Task: estimate the r2SCAN result for Re2Al3Si (C2) (no spin).
Answer: formation energy -0.37 eV/atom

Task: estimate the r2SCAN+U+rVV10 result for I3LiV (R3c).
Answer: formation energy -0.95 eV/atom

Q: What does r2SCAN give for FeSn3Zr5 (P63/mcm)?
A: The volume is 21.2 Å³/atom.

Q: What does r2SCAN+U give for Y2NiMnO6 (P21/c)?
A: The density is 5.93 g/cm³.

Q: What does r2SCAN give for C4Mo2TiV (P-3m1)?
A: The magnetic moment is 0.00 μB/atom.

Task: estimate the PBE result for Pt3RhZn4 (Im-3m).
Answer: formation energy -0.52 eV/atom

Q: What does PBE give for GdCu (Pm-3m)?
A: The largest atomic moment is 7.03 μB, the magnetisation is 0.00 T, the size of the spin polarisation at Fermi level is 0.0 % and the lead of parallel spins over the best other order is -24 meV per magnetic atom.

Q: What does PBE give for Cs2TlIn2 (I4/mmm)?
A: The magnetic moment is 0.00 μB/atom.

Task: estimate the HSE06 result for BeGeN2 (P-4m2).
Answer: theoretical band gap 4.34 eV
In the lab, BeGeN2 (Pmc21) shows a band gap of 4.9 eV (powder, diffuse reflectance).

Q: What does r2SCAN+rVV10 give for Cl6Ra2Sr (Immm)?
A: The volume is 32.5 Å³/atom.

Q: What does r2SCAN give for GdPd3Si2 (Imma)?
A: The magnetic moment is 0.00 μB/atom.

Q: What does PBE give for TaOs3 (Pm-3m)?
A: The density is 20.57 g/cm³, the energy above competing phases is 4 meV/atom, the cohesive energy is 8.47 eV/atom and the states at Fermi level is 1.07 per eV per atom.

Task: estimate the r2SCAN+U+rVV10 result for Br4CuMn (P-1).
Answer: volume 24.5 Å³/atom

Q: What does HSE06 give for LaOF (P42/mmc)?
A: The theoretical band gap is 5.45 eV.

Q: What does HSEsol give for BeNaSb (P-6m2)?
A: The theoretical least direct gap is 1.91 eV and the density is 3.66 g/cm³.
As measured, BeNaSb (Ni2In type, P63/mmc) has a density of 3.71 g/cm³ (directly measured density).

Q: What does r2SCAN+rVV10 give for Ba2In6Se11 (P1)?
A: The volume is 30.4 Å³/atom.